DFT results

crystal	symmetry	case	functional	remark	result	measured
Al2SeS	R3m, no. 160	-	DFT-LDA	-	harmonic average of the effective mass of holes over crystal directions 0.476 m₀	-
Co4GeSi3	P2_1, no. 4	at a pressure of 5 GPa	r2SCAN meta-GGA	-	density of electronic states g(E) within roughly 0.4 eV on either side of the Fermi level 0.322 states/eV per atom	-
NaMn2Si3O9	P-1, no. 2	-	PBE+U	-	formation enthalpy -2.76 eV atom⁻¹	-
monoclinic InGaO3	-	[010] axis strained by -1.5%, remaining dimensions unchanged	DFT (PBEsol)	-	strain energy 2.510 meV atom⁻¹; applied uniaxial stress (σ > 0 for tension) -4.387 GPa	-
Cd3F2Br4	I4/mmm, no. 139	+2.4% (001) biaxial strain	r2SCAN meta-GGA	-	softest optical mode frequency at q = 0 (negative if unstable) 13.06 cm^-1; one-third of the trace of the high-frequency dielectric tensor 2.992	-
WMoO6	Cmcm, no. 63	-1.5% (001) biaxial strain	SevenNet-l3i5 (machine-learned potential)	-	strain energy 7.419 meV atom⁻¹; mean in-plane stress σ∥ (positive = tensile) -5.675 GPa	-
LiGaF4	P-43m, no. 215	-	rSCAN	-	electron band mass 0.72 m₀	-
K2NaCl3	P-3m1, no. 164	-1.5% (0001) biaxial strain	MACE-MPA-0 (machine-learned potential)	-	volume 28.8 A^3/atom	-
Bi4Se3	R-3m, no. 166	-	PET-OMat-S (machine-learned potential)	-	volume 31.6 A^3/atom	volume = 30.08 Å³/atom (diffraction)
CdHg4Te5	I-4m2, no. 119	-	r2SCANh	-	calculated band gap 0.17 eV	Hg0.8Cd0.2Te (alloy, F-43m): band gap = 0.16 eV (298 K, optical absorption)
TiWCP	R3m, no. 160	+3.6% (10-10) biaxial strain	r2SCAN meta-GGA	-	density of electronic states g(E) within roughly 0.2 eV on either side of the Fermi level 0.550 states/eV per atom; mean magnitude of the group velocity on the Fermi surface 3.744 10⁵ m/s; strain energy 38.73 meV atom⁻¹; mean in-plane stress σ∥ (positive = tensile) 12.44 GPa	-
PbZn4S5	I-4m2, no. 119	-	DFT (PBE)	doubtful	harmonic average of the effective mass of holes over crystal directions 0.405 m₀	-
B2 PdMn	Pm-3m	-	DFT (PBE)	not the ground state	net spin moment 2.24 μB/atom	-
HfZrTi2Si4	Pm	+0.75% biaxial strain in the (010) plane	DFT (PBEsol)	-	cell parameter a 5.160 Å; b-axis lattice constant 3.679 Å; unit-cell parameter c 6.761 Å; ρ_calc 6.183 g/cm^3; mean nearest-neighbour distance 2.529 Å; distance from hafnium to the closest atom in its first coordination shell 2.631 Å	-
Co2Ni2As3P	Pmm2, no. 25	at a pressure of 20 GPa	DFT (PBEsol)	-	calculated band gap 0.00 eV	-
NbMo3N4	C2/m, no. 12	-0.5% (010) biaxial strain	r2SCAN meta-GGA	-	calculated band gap 0.00 eV	-
GdCo3B2	P6/mmm, no. 191	+1.5% uniaxial deformation along [0001]	DFT (PBEsol)	-	cell parameter a 4.949 Å; unit-cell parameter c 3.010 Å; ρ_calc 9.250 g/cm^3; mean nearest-neighbour distance 2.206 Å; distance from boron to the closest atom in its first coordination shell 2.075 Å; maximum first-shell bond length around boron 2.075 Å	unstrained GdCo3B2 (P6/mmm): a = 5.074, c = 3.039 Å (diffraction)
Ti2TaMoRu4	P4/mmm, no. 123	-	DFT (PBE)	-	density of electronic states g(E) within roughly 0.2 eV on either side of the Fermi level 1.127 states/eV per atom	-
ScInAlN3	P-3m1	P-3m1 order with 17% unlike pairs	PBE0	-	calculated band gap 2.50 eV	-
PtNiSi2	Pmn2_1, no. 31	-2.4% (001) biaxial strain	SCAN	-	density of electronic states g(E) within roughly 0.2 eV on either side of the Fermi level 0.302 states/eV per atom	-
KMnP2S7	C2, no. 5	-	DFT (PBE)	-	ρ_calc 2.262 g/cm^3; mean nearest-neighbour distance 2.195 Å; cell parameter a 8.683 Å; b-axis lattice constant 9.930 Å; unit-cell parameter c 6.549 Å; conventional-cell β 98.45 °	-
TaNbP2	Pmm2, no. 25	-	DFT (PBEsol)	-	vt (polycrystal) 3.796 km s⁻¹; Debye characteristic temperature from elastic data 502.4 K	-
Cd2ZnSeTe2	Imm2	-	DFT-LDA	-	volume 28.8 A^3/atom	-
HfTi4N5	R-3m, no. 166	-	PET-OMAD-S (machine-learned potential)	-	volume 9.7 A^3/atom	-